Computed values

BiScO3 (space group Cc, #9), under biaxial strain of -3% in the (001) plane; DFT-PBEsol; volume per atom 13 Å^3/atom; vs observed: unstrained BiScO3 (C2): volume = 13.73 Å³/atom (diffraction)
Pd3Pt5 (space group R-3m, #166); EAM (force field); G_H 65.14 GPa; isotropic Young's modulus in the Voigt–Reuss–Hill (VRH) scheme 181.3 GPa; elastic modulus C11 382.4 GPa; elastic modulus C12 237.9 GPa; elastic modulus C13 221.9 GPa; elastic modulus C33 377.7 GPa